DFT results

1. CuLa4LiO8 [No. 65]: DFT-HSE06 ε_inf 4.69, RI 2.17, birefringence magnitude 0.051, normal-incidence reflectance below the band gap 0.136, electronic polarisability 24.1 Å³ per formula unit
2. SnTa2O6 [C2/m]: DFT-r2SCAN (remark: has imaginary modes) ε_inf 4.89, RI 2.21, birefringence magnitude 0.196, normal-incidence reflectance below the band gap 0.142, electronic polarisability 17.6 Å³ per formula unit, largest ωLO among the polar modes 842 1/cm [experiment: SnTa2O6 (C2/c): refractive index 2.499 (at 589 nm, greatest principal value)]
3. marcasite-type OsP2 [Pnnm]: DFT-HSE06 ε_inf 14.4, RI 3.79, birefringence magnitude 0.271, normal-incidence reflectance below the band gap 0.339, electronic polarisability 8.65 Å³ per formula unit
4. MgO9P3 [No. 9]: r2SCAN and HSE06 ε_inf 4.21, ionic permittivity 6.21, RI 2.05, birefringence magnitude 1.190, normal-incidence reflectance below the band gap 0.119, electronic polarisability 20.4 Å³ per formula unit
5. cubic B7ClMn3O13: r2SCAN+U and HSE06 (remark: has imaginary modes) ε_inf 3.06, RI 1.75, birefringence magnitude 0.000, normal-incidence reflectance below the band gap 0.074, electronic polarisability 22.3 Å³ per formula unit, largest ωLO among the polar modes 1250 1/cm [experiment: B7ClMn3O13 (chambersite, Pca21): size of the birefringence 0.012 (single crystal, at 589 nm); B7ClMn3O13 (chambersite, orthorhombic, Pca21): refractive index 1.737 (at 589 nm)]
6. tetragonal BaTiO3 [P4mm]: DFT-r2SCAN (remark: has imaginary modes) ε_inf 5.46, RI 2.34, birefringence magnitude 0.152, normal-incidence reflectance below the band gap 0.160, electronic polarisability 9.26 Å³ per formula unit, largest ωLO among the polar modes 739 1/cm [experiment: electronic permittivity 5.3 (tetragonal perovskite, single crystal, ellipsometry), refractive index 2.4 (average index), size of the birefringence 0.064 (single crystal, at 600 nm)]
7. Ba5Cr3FO12 [No. 173]: r2SCAN+U and HSE06 ε_inf 3.26, RI 1.81, birefringence magnitude 0.022, normal-incidence reflectance below the band gap 0.082, electronic polarisability 37.8 Å³ per formula unit, largest ωLO among the polar modes 890 1/cm
8. Al5As2PSe3 [No. 25]: DFT-HSE06 ε_inf 6.44, RI 2.54, birefringence magnitude 0.017, normal-incidence reflectance below the band gap 0.189, electronic polarisability 39.9 Å³ per formula unit
9. Au2F8Mg [No. 14]: DFT-HSE06 ε_inf 2.45, RI 1.56, birefringence magnitude 0.177, normal-incidence reflectance below the band gap 0.048, electronic polarisability 11.9 Å³ per formula unit
10. Al5C3N [No. 194]: DFT-r2SCAN ε_inf 6.51, ionic permittivity 10.9, RI 2.55, birefringence magnitude 0.139, normal-incidence reflectance below the band gap 0.191, electronic polarisability 15.4 Å³ per formula unit
11. B2Hg3O6 [No. 167]: r2SCAN and r2SCAN+rVV10 ε_inf 4.04, ionic permittivity 3.42, RI 2.01, birefringence magnitude 0.330, normal-incidence reflectance below the band gap 0.113, electronic polarisability 17.5 Å³ per formula unit
12. Ba2Fe4Nd2O11 [No. 65]: DFT-HSE06 ε_inf 5.11, RI 2.26, birefringence magnitude 0.047, normal-incidence reflectance below the band gap 0.150, electronic polarisability 33.6 Å³ per formula unit